First-principles data

Q: What does DFT-r2SCAN give for Ba1 Ca1 Sn1 (space group Pnma)?
A: The volume is 38.1 Å³/atom.

Task: estimate the HSE06+D3 result for rhombohedral BaCeO3 (space group R-3c).
Answer: volume 16.5 Å³/atom
Experiment gives BaCeO3 (R-3c) a volume of 17.32 Å³/atom (diffraction).